C40H24S2 (P-1): theory against experiment

Volume. Experiment gives 10.57 Å³/atom (200 K, diffraction). Calculations give 10.1 Å³/atom with rVV10 and 10.02 Å³/atom with r²SCAN+rVV10.